compound  symmetry  case  functional  remark  result  measured
InAlO3  R32  S substituting for O (next to 2 Al and 2 In), 1 in 24  HSE06@PBE  -  calculated widest gap near the Fermi level 3.419 eV; calculated gap between filled and empty levels 3.419 eV  -
CaGaGeH  P3m1, No. 156  Sn on the Ga site, 1/9 substitution  DFT (PBE)  -  calculated widest gap near the Fermi level 0.420 eV; calculated gap between filled and empty levels 0.000 eV  -
Ge3Si3N8  R3  neutral Si vacancy, 28-atom cell  HSE06 hybrid DFT  -  calculated widest gap near the Fermi level 1.828 eV; calculated gap between filled and empty levels 1.474 eV; net spin moment of the cell 4 μB; largest spin moment on one atom 0.569 μB  -
Y$_{4}$MgZnSe$_{8}$  I$\bar{4}$m2, No. 119  -  PBE0@PBE  -  calculated widest gap near the Fermi level 2.287 eV; calculated gap between filled and empty levels 2.287 eV  -
Ni$_{2}$TiO$_{4}$  Fd$\bar{3}$m, No. 227  -  mBJ  -  calculated widest gap near the Fermi level 3.045 eV; calculated gap between filled and empty levels 3.045 eV  -
CdHgS$_{2}$  R3m, No. 160  -  r2SCAN meta-GGA  -  calculated widest gap near the Fermi level 0.510 eV; calculated gap between filled and empty levels 0.510 eV  -
cubic K$_{3}$Sb  Fm$\bar{3}$m, No. 225  neutral K vacancy defect (next to 8 K), supercell size: 32 atoms  HSE06 hybrid DFT  -  calculated widest gap near the Fermi level 1.260 eV; calculated gap between filled and empty levels 0.204 eV; net spin moment of the cell 1 μB; largest spin moment on one atom 0.069 μB  K3Sb (cubic, Fm-3m): band gap 1.4 eV (p-type)
HfZrGeTiO$_{8}$  I$\bar{4}$, No. 82  neutral Zr antisite on the Ge site, supercell size: 60 atoms  HSE06 hybrid DFT  -  calculated widest gap near the Fermi level 4.944 eV; calculated gap between filled and empty levels 4.944 eV  -
6H-SiC  -  N on the C site (site 2 of 3), x_N = 16.7%  DFT (PBEsol)  -  calculated widest gap near the Fermi level 0.851 eV; calculated gap between filled and empty levels 0.000 eV  undoped SiC (6-layer polytype, P63mc): band gap 3.02 eV (an indirect gap, less the exciton's binding energy, at 4.2 K, by photoluminescence)
beta-NaFeO2-type LiGaS$_{2}$  -  neutral S vacancy defect (site 1 of 2), supercell size: 32 atoms  HSE06@PBE  -  calculated widest gap near the Fermi level 3.349 eV; calculated gap between filled and empty levels 3.349 eV  undoped LiGaS2 (Pna21): band gap 4.15 eV
KRbH$_{2}$  P4/mmm, No. 123  -  PBE0@PBE  -  calculated widest gap near the Fermi level 4.561 eV; calculated gap between filled and empty levels 4.561 eV  -
Sn$_{2}$GeSiO$_{8}$  Cmmm, No. 65  neutral Sn vacancy defect, supercell size: 24 atoms  PBE+D3  doubtful  calculated widest gap near the Fermi level 0.951 eV  -